Simulation summary

rSCAN gives Sr2TiSnO6 (space group P4/mmm) (remark: doubtful: it includes the strain energy of another functional's geometry) an energy of formation of -3.00 eV per atom.
PBEsol predicts that MgAlPO5 (space group P2_1/c, #14) ([010]–[001] shear strain: +2.25%) has a mean distance to the nearest neighbour of 1.651 Å, a shortest distance from P to its first shell of neighbours of 1.538 Å and a longest distance from P to its first shell of neighbours of 1.548 Å.
PBE gives HfTi5N6 (space group P-1, #2) (biaxially strained by -2.4% in the (100) plane) (remark: doubtful: it relaxed to a cell whose proportions differ from the given one's by over 8%) a calculated band gap of 0.00 eV.
HSE06 predicts that thortveitite-type Mn2P2O7 (space group C2/m) (-1% biaxial strain in the (100) plane) has a net moment of 0.91 μB per atom.
LAK gives Zr5CN4 (space group C2/m, #12) a volume of 12.6 Å³ per atom.
PBEsol predicts that K5NaTe3 (space group P-62m) has a calculated band gap of 1.07 eV.
Stillinger-Weber (force field) predicts that Zn3SeTe2 (space group Imm2, #44) has a volume of 26.4 Å³ per atom.
PBE predicts that PbSnO3 (space group Amm2, #38) (-2% uniaxial deformation along [001]) has a lattice constant a of 4.138 Å, a lattice constant b of 5.881 Å, a lattice constant c of 5.792 Å, a density of 8.811 g/cm³, a mean distance to the nearest neighbour of 2.116 Å and a shortest distance from Sn to its first shell of neighbours of 2.033 Å. When unstrained PbSnO3 (phase not stated) is measured, the density is 8.1 g/cm³.
PBEsol gives Ga3AlAs4 (space group Cm) (+0.5% biaxial strain in the (001) plane) a volume of 22.8 Å³ per atom.
r2SCAN predicts that ZnTlAlO4 (space group R3m, #160) has a calculated band gap of 1.35 eV.
PBE gives Sc2CuZnSi4 (space group P-4m2, #115) a density of states within about 0.2 eV of the Fermi level of 0.441 states/eV per atom.
AM05 gives CdMnO2 (space group R-3m, #166) a net moment of 1.24 μB per atom.
LDA predicts that WO2Cl (space group P4/mmm, #123) (biaxially strained by -0.8% in the (001) plane) has a density of states within about 0.2 eV of the Fermi level of 0.336 states/eV per atom, a mean Fermi velocity of 6.422 10⁵ m/s, an energy relative to the unstrained cell of 4.176 meV/atom and a mean in-plane stress, positive in tension of -4.996 GPa.
PBEsol gives LaYAl2O6 (space group R32, #155) (biaxially strained by -3% in the (10-10) plane) (remark: doubtful: the cells may differ in a second way, such as a distortion that only some of them made, so their differences needn't come from the stated change) a shortest distance from Y to its first shell of neighbours of 2.285 Å and a longest distance from Y to its first shell of neighbours of 2.311 Å.
PET-OMAD-S (machine-learned potential) gives ordered Sn0.5Ge0.5 (space group F-43m, #216) a volume of 28.5 Å³ per atom.
PBE predicts that Sr2PdO3 (space group Immm, #71) (biaxially strained by +1.5% in the (100) plane) has a longest distance from O to its first shell of neighbours of 2.081 Å and a strain normal to the (100) plane of -0.907 %.
PBE+D3 predicts that MgZnAl4O8 (space group Cm, #8) (biaxially strained by -0.75% in the (001) plane) has a mean electron mass of 0.36 electron masses.
rigid-ion Morse (force field) gives ordered Ge0.5Si0.5O2 (space group P-42_1m, #113) (biaxially strained by +1% in the (001) plane) an energy relative to the unstrained cell of 2.422 meV/atom and a mean in-plane stress, positive in tension of 4.276 GPa.
MACE-MPA-0 (machine-learned potential) gives ordered Sn0.1Si0.4Ge0.5 (space group R3m, #160) (biaxially strained by -2% in the (0001) plane) an energy relative to the unstrained cell of 8.160 meV/atom and a mean in-plane stress, positive in tension of -2.909 GPa.
PBEsol predicts that CoCu (space group Pmm2, #25) (biaxially strained by +1.5% in the (001) plane) has a density of states within about 0.2 eV of the Fermi level of 1.093 states/eV per atom, a spin polarisation near the Fermi level of -68.42 %, a largest spin moment on one atom of 1.624 μB and a mean in-plane stress, positive in tension of 4.985 GPa.
PBE predicts that rhombohedral LaFeO3 (↑↓↑↓ spin stacking of (0001) planes) has a largest spin moment on one atom of 3.731 μB. Measurements on LaFeO3 (Pnma) find an ordered moment of 4.6 μB (for Fe).
PBE+D3(BJ) gives RuCoBr6 (space group P-31m, #162) a largest spin moment on one atom of 0.659 μB.
PET-OMat-S (machine-learned potential) predicts that an atomically thin sheet of Sn2GeSe6 (ε_biax = +1.5% in plane) has an energy relative to the unstrained cell of 4.336 meV/atom and a mean in-plane stress, positive in tension of 1.076 N/m.
r2SCAN+rVV10 predicts that AgSbPCl (space group Amm2, #38) (remark: doubtful: it includes the strain energy of another functional's geometry) has an energy of formation of -0.20 eV per atom.
PBEsol gives brannerite-type CdV2O6 a volume of 11.8 Å³ per atom. When it is measured, the volume is 12.01 Å³/atom (diffraction).
PBE+D3(BJ) predicts that SbOF (space group Pna2_1, #33) has an energy relative to the Pnma structure of 63.25 meV/atom.
LDA gives Sn6O (space group P-31m, #162) (remark: doubtful: it includes the strain energy of another functional's geometry) an energy of formation of -0.17 eV per atom.
r2SCAN gives ordered Sn0.75Si0.25O2 (space group P2/m, #10) (external pressure of 20 GPa) a hole mass (harmonic mean over directions) of 1.905 m_e.
Stillinger-Weber (force field) gives CdS (space group R3m, #160) (initialized in form 2 of R3m) a volume of 24.8 Å³ per atom. As measured, CdS (F-43m) has a volume of 24.81 Å³/atom (diffraction).
LDA gives rutile WO2 a bulk modulus of 331 GPa.
HSE06 gives an atomically thin sheet of PTeAsSe2 (remark: doubtful: the step to a band edge, which was taken from another method's bands, may not hold here) a calculated band gap of 0.42 eV.
LDA predicts that Ag6SbBi (space group P-6m2, #187) (in the Na6SbBi lattice) (remark: doubtful) has a density of states within about 0.2 eV of the Fermi level of 0.310 states/eV per atom.